Simulation summary

Q: What does G0W0 with the Wannier-Mott model (from r2SCAN) give for F5 Lu3 S1 Se1 [R3m] (remark: with the Wannier-Mott model standing in for that equation)?
A: The calculated E_g^opt (G0W0+BSE) is 4.15 eV.

Q: What does r2SCAN meta-GGA give for Be2 Mn1 Pt1 [F4̄3m]?
A: The average volume per atom is 11.8 Å^3/atom.

Task: estimate the r2SCAN+rVV10 result for antifluorite K2ReBr6 [Fm-3m].
Answer: calculated smallest direct band-gap energy E_g,dir 1.81 eV

Q: What does GGA-PBE give for NaH4F5 [I41/a]?
A: The shear modulus is 6.5 GPa and the elastic modulus is 17 GPa.

Task: estimate the r2SCAN meta-GGA result for CaWMoO7 [Pma2].
Answer: bulk modulus 54 GPa

In experiments on LaOF (R-3m), the formation enthalpy is -1211 kJ/mol (powder, 298 K, oxide melt drop solution calorimetry).
Task: estimate the r2SCAN meta-GGA result for lanthanum oxyfluoride [P4/nmm].
Answer: ΔE_f -4.12 eV/atom

Measurements on CoF3 (R-3c) find an ordered moment of 4.4 μB (for Co, 4.2 K).
Q: What does r2SCAN meta-GGA give for cobalt(III) fluoride [C2/c]?
A: The max. atomic moment is 3.01 μB, the saturation magnetization is 0.00 T and the energy of the lowest non-ferromagnetic order relative to the ferromagnetic state is -156 meV per magnetic atom.

Task: estimate the r2SCAN meta-GGA result for Ca1 O3 Re1 [Pnma].
Answer: ΔE_f -2.31 eV/atom

Q: What does GGA-PBE give for Ca2 Li1 P1 [P6₃/mmc]?
A: The ΔE_f is -0.72 eV/atom.

Q: What does r2SCAN+D4 give for As1 F8 Ta1 [P2₁/m]?
A: The ΔE_f is -2.97 eV/atom.

Q: What does G0W0 from r2SCAN give for Br2 H1 Y1 [P6₃/mmc]?
A: The offset of the lowest direct bandgap above the fundamental bandgap in one-shot GW before excitonic corrections is 0.07 eV.

Task: estimate the r2SCAN+rVV10 result for PdPtCuZn [I4/mmm].
Answer: shear modulus 65.2 GPa and elastic modulus 176 GPa